First-principles data

- Ga₃Al₂NP₄ in #5: DFT-HSE06 mean distance from Al to its nearest neighbour 1.916 Å, mean distance from Ga to its nearest neighbour 2.131 Å
- Mg-Pd-Ag compound Mg₄Pd₂Ag₃ in #164, (101̄0) face, 7.8 Å thick film: DFT-PBEsol (remark: doubtful) density of states within about 0.2 eV of the Fermi level 0.366 states/eV per atom
- PbSnO3 in R-3, (11-20) surface, 10.9 Å film: DFT-HSE06 surface energy 0.6 J/m2
- Hf-Nb-Ag compound Hf₂NbAg in #123, (110) face, 9.5 Å thick film: r2SCAN+D3(BJ)+SOC work function 4.2 eV
- SrNi₂ZnF₈ (strontium nickel zinc fluoride) in #65, substitutional S on the F site (next to 2 Ni and 1 Zn), 1 of 32 replaced: DFT-HSE06 substitution energy 4.2 eV
- Pt-In-Ga compound Pt₅In₂Ga in #55: GAM density of states within about 0.4 eV of the Fermi level 0.355 states/eV per atom, energy of mixing from Pt5Ga3 and Pt5In3 in the Pbam structure -2.697 meV/atom
- V4W3Mn in P4/mmm: PET-OMat-S (machine-learned potential) volume 14 Å³/atom
- Co-Pd compound Co₆Pd in #166: MEAM (force field) shear modulus (Hill average) 90.25 GPa, Young's modulus (Hill average) 237.1 GPa, elastic constant C11 334.8 GPa, elastic constant C12 150.7 GPa, elastic constant C13 141.2 GPa, elastic constant C33 368.6 GPa
- orthorhombic AgCNS: DFT-HSE06 theoretical widest gap near the Fermi level 3.447 eV, theoretical gap between filled and empty levels 3.447 eV [experiment: AgCNS (C2/c): band gap 3.4 eV (powder, nanostructure, diffuse reflectance)]
- Na₂LiTlCl₆ (sodium lithium thallium chloride) in #146: DFT-r2SCAN theoretical gap between filled and empty levels 3.033 eV
- Zr₅Ti₂N₇ (zirconium titanium nitride) in #139: PET-MAD-S 1.6 (machine-learned potential) bulk modulus 217 GPa
- YAlSi2 in P-3m1: DFT-PBEsol lowest optical phonon at the zone centre (negative if imaginary) 98.13 cm⁻¹